Computed values

At the r2SCAN meta-GGA level, ZrPtGe (Pnma) shows an average volume per atom of 17.1 Å³ per atom. Experimentally, it has a volume of 16.91 Å³/atom (295 K, diffraction).

At the r2SCAN meta-GGA level, Ti$_4$Fe$_3$Cu (P4/mmm) shows a density of states at the Fermi energy of 0.71 per eV per atom.